DFT results

r²SCAN predicts that TaSi3C4 [P3m1] (+1.5% uniaxial strain along [11-20]) has a mean transverse strain of -0.260 %.
PBE0@PBE predicts that InGa3N4 [P3m1] has a computed band gap of 2.5 eV. Measurements on In0.25Ga0.75N (alloy, wurtzite, P63mc) find a band gap of 2.71 eV (film, spectroscopic ellipsometry).